Simulation summary

DFT (r2SCAN) predicts that the (110) surface of NiCu2Zn3 [P4/mmm] (7.6 Å film) has a computed band-gap energy of 0.00 eV.

PBEsol+D3 gives the V_Zn[0] defect (site 1 of 2) in Cd2 Hg1 S5 Zn2 [Cm, #8] (30-atom simulation cell) (remark: doubtful: the moment doesn't fit the electron count, so bands are partly filled on this k-mesh) a total magnetization of the cell of 0.617 μB and a maximum site-projected spin moment of 0.114 μB.

DFT-PBEsol predicts that the V_Sc[0] defect in Ag1 Pt1 Sc1 [P4/nmm, #129] (24-atom simulation cell) has a N(E) within ~0.4 eV of EF of 0.481 states/eV per atom.

hybrid DFT (HSE06) predicts that ordered Zn0.25Cd0.75Se [Amm2, #38] has an absorption edge at α = 10 μm⁻¹ of 3.461 eV, an index of refraction at 193 nm of 2.151 and an optical constant k at λ = 193 nm of 1.464.

DFT-PBEsol predicts that Ni2PtF8 [C2/m] (remark: not the ground state; doubtful) has an average electron effective mass of 1.72 m_e.

HSE12 gives Sc8AgAu3Hg2Al2 [Cm] a computed band-gap energy of 0.00 eV.

optB88-vdW gives rock-salt GaP [Fm-3m, #225] a volume per atom of 17.9 Å³/atom. In experiments on GaP (F-43m), the volume is 20.24 Å³/atom (diffraction).

DFT (r2SCAN) gives the Ba4 Mg5 Y1 (110) surface [P4/mmm, #123] (5.8 Å thick layer) a work function Φ of 2.51 eV.

DFT-PBEsol predicts that the (110) surface of Sc4FeGa3 [P4/mmm] (6.8 Å film) has a work function Φ of 3.95 eV.

r2SCAN+rVV10 gives a neutral Ge-on-Sn antisite (next to 3 S and 3 Se) in SnGeSSe3 [P3m1] (36-atom cell, from the pure elements) (remark: doubtful: it includes the strain energy of another functional's geometry) a defect formation enthalpy ΔHf of 0.85 eV.

rev-vdW-DF2 gives Ag3 Cl5 F1 [Imm2, #44] a N(E) within ~0.4 eV of EF of 0.618 states/eV per atom.

PET-MAD-S 1.6 (machine-learned potential) gives the half-Heusler TiRhSb (110) surface (6.4 Å thick layer) a surface energy of 1.78 J m⁻².

r2SCAN+SOC predicts that W substituting for V in A15 V3Pt [Pm-3n] (1 in 24) has a N(E) within ~0.4 eV of EF of 1.137 states/eV per atom.

hybrid DFT (HSE06) gives Br2 Cl2 Na2 Zn1 [Cmmm, #65] a computed band-gap energy of 4.64 eV.

DFT (r2SCAN) predicts that the Ta_Ti defect (next to 8 Fe) in Fe3 Ni1 Ti4 [Pmmm, #47] (on 1 of 16 sublattice sites) has a unit cell dimension a of 2.951 Å, a cell length b of 4.189 Å, a c lattice constant of 8.360 Å, an average of the 8 shortest interatomic distances from the doping site of 2.563 Å and an atomic volume change ΔΩ/Ω0 of 0.667 %.

hybrid DFT (HSE06) gives the P_Sb defect in Ag3 Sb1 Se3 [R-3, #148] (on 1 of 4 sublattice sites) a computed maximum gap around the Fermi energy of 1.072 eV and a computed HOMO-LUMO gap of 1.072 eV.